Calculated properties

Task: estimate the DFT (PBEsol) result for V (space group Im-3m).
Answer: atomic volume 13.0 Å3/atom
In experiments on V (Im-3m), the volume is 13.85 Å³/atom (diffraction).

Q: What does DFT-LDA give for KNaMg2As2 (space group P4mm, No. 99)?
A: The average electron effective mass is 0.13 m₀.

Task: estimate the r2SCAN meta-GGA result for TlHfS2Cl (space group P21/m, No. 11) (+3% uniaxial strain along [010], other dimensions held).
Answer: avg. NN distance r_NN 2.635 Å, smallest first-neighbour distance of sulfur 2.522 Å and distance from sulfur to the furthest atom in its first coordination sphere 2.630 Å

Q: What does PET-OMAD-S (machine-learned potential) give for CsS (space group P-6m2, No. 187)?
A: The atomic volume is 37.0 Å3/atom.
Measurements on CsS (Immm) find a volume of 43.97 Å³/atom (diffraction).

Q: What does DFT (PBEsol) give for Ca4Zn (space group I4/m, No. 87)?
A: The atomic volume is 33.5 Å3/atom.

Task: estimate the r2SCAN meta-GGA result for ordered MgSe0.5Te0.5 (space group I-42d, No. 122).
Answer: theoretical lowest direct bandgap 3.005 eV

Q: What does DFT (PBEsol) give for MgLu2SnO6 (space group R-3, No. 148) (on the lattice of MgLa2SnO6) (remark: without LO-TO splitting)?
A: The maximum zone-center phonon frequency (no LO-TO splitting) is 614 cm^-1.

Task: estimate the DFT (PBEsol) result for Ga4GeSb2Te (space group I-42m, No. 121).
Answer: atomic volume 27.4 Å3/atom

Task: estimate the DFT (PBEsol) result for Ga2SbS4 (space group I4/m, No. 87).
Answer: Hill shear modulus 14.82 GPa, Young's modulus (Voigt–Reuss–Hill average) 36.87 GPa, elastic stiffness c11 53.00 GPa, elastic stiffness c12 -0.76 GPa, elastic stiffness c13 6.34 GPa and elastic stiffness c33 98.51 GPa

Task: estimate the PET-MAD-S 1.6 (machine-learned potential) result for B3N2P (space group C222, No. 21) (at 3 GPa).
Answer: atomic volume 7.8 Å3/atom

Q: What does DFT (PBEsol) give for GaSe (space group Pnnm, No. 58)?
A: The ΔH_f is -0.46 eV per atom.
When GaSe (P-6m2) is measured, the formation enthalpy is -159 kJ/mol (298 K).

Task: estimate the TPSS result for Hf2SiN4 (space group P-3m1, No. 164) (on the lattice of Hf2CN4).
Answer: average DOS within approximately ±0.2 eV of the Fermi level 0.115 states/eV per atom

Q: What does r2SCAN meta-GGA give for Ag2Fe2TeS3 (space group C2, No. 5) (remark: not the ground state; doubtful)?
A: The average DOS within approximately ±0.2 eV of the Fermi level is 0.705 states/eV per atom.

Q: What does MACE-MPA-0 (machine-learned potential) give for Ga2Al3Se8 (space group C2/m)?
A: The Hill shear modulus is 19.45 GPa, the Young's modulus (Voigt–Reuss–Hill average) is 51.73 GPa, the Poisson's ratio (Hill) is 0.330, the longitudinal wave velocity of the polycrystalline aggregate is 4.004 km/s, the speed of sound (shear waves, polycrystal) is 2.018 km/s and the Debye temperature derived from elastic moduli is 237.6 K.

Task: estimate the PET-OMat-S (machine-learned potential) result for CsRbZn2Sb2 (space group P-3m1, No. 164).
Answer: atomic volume 36.3 Å3/atom

Task: estimate the HSE06 hybrid DFT result for InSeO3F (space group P21/m, No. 11).
Answer: theoretical lowest direct bandgap 5.273 eV

Q: What does DFT (PBEsol) give for Sc2SnSb (space group R-3m, No. 166) (on the lattice of Sc2SnAs) (remark: without LO-TO splitting)?
A: The maximum zone-center phonon frequency (no LO-TO splitting) is 296 cm^-1.

Task: estimate the HSE03 result for NiZn8 (space group I4/mmm, No. 139).
Answer: atomic volume 14.0 Å3/atom

Task: estimate the DFT (PBEsol) result for Ba3SrHf4O12 (space group Amm2, No. 38) (+1.2% biaxial strain in the (001) plane).
Answer: atomic volume 14.4 Å3/atom

Task: estimate the DFT (PBEsol) result for Sr2NiAuN (space group P4/mmm, No. 123).
Answer: resistivity ρ at 300 K 13.8 μΩ·cm

Task: estimate the WC result for Li2Ag2TiS4 (space group C222, No. 21).
Answer: atomic volume 22.8 Å3/atom

Q: What does PET-OMat-S (machine-learned potential) give for inverse Heusler Fe2NiSi?
A: The ΔH_f is -0.31 eV per atom.

Q: What does PET-OMat-S (machine-learned potential) give for Ir5Au (space group P4/mmm, No. 123)?
A: The ΔH_f is 0.13 eV per atom.

Q: What does PET-MAD-S 1.6 (machine-learned potential) give for VRu2Zn (space group Fm-3m, No. 225) (at 10 GPa) (remark: without LO-TO splitting)?
A: The maximum zone-center phonon frequency (no LO-TO splitting) is 238 cm^-1.